Calculated properties

ordered In$_{0.5}$Ga$_{0.5}$P (P3m1, trigonal), at 1 GPa
functional: SevenNet-0+D3(BJ) (machine-learned potential)
volume: 22 Å³/atom

VMoS$_{2}$Se$_{2}$ (P3m1, trigonal), at 1 GPa
functional: rVV10
volume: 19 Å³/atom

AlNi$_{2}$AgO$_{4}$ (I$\bar{4}$2m, tetragonal), +2.4% biaxial strain in the (110) plane
functional: hybrid DFT (HSE06)
volume: 12 Å³/atom

MoSi2-type AlAu$_{2}$ (I4/mmm, tetragonal), +3% biaxial strain in the (110) plane
functional: hybrid DFT (HSE06)
volume: 17 Å³/atom

GaAuBa$_{4}$ (P4/mmm, tetragonal)
functional: hybrid DFT (HSE06)
volume: 44 Å³/atom

SnNiF$_{6}$ (R$\bar{3}$, rhombohedral), -2% uniaxial strain along [0001]
functional: DFT (PBEsol)
volume: 13 Å³/atom
expt.: unstrained SnNiF6 (R-3): volume 13.18 Å³/atom (diffraction)

CoAl5 (Pmmm)
functional: EAM (force field)
volume: 16 Å³/atom

ZrCaP$_{2}$ (R$\bar{3}$m, rhombohedral)
functional: GAM
volume: 21 Å³/atom

MoV$_{5}$ (P$\bar{3}$m1, trigonal), +2.4% biaxial strain in the (0001) plane
functional: PET-OMAD-S (machine-learned potential)
volume: 13 Å³/atom

LuNaO$_{2}$ (P6$_{3}$/mmc, hexagonal), -1% uniaxial strain along [1-100]
functional: r²SCAN+rVV10
volume: 13 Å³/atom

RuSi$_{4}$P$_{4}$ (P1, triclinic)
functional: MACE-MPA-0 (machine-learned potential)
volume: 17 Å³/atom

AgHfSc$_{4}$ (P4/mmm, tetragonal)
functional: DFT (PBEsol)
volume: 22 Å³/atom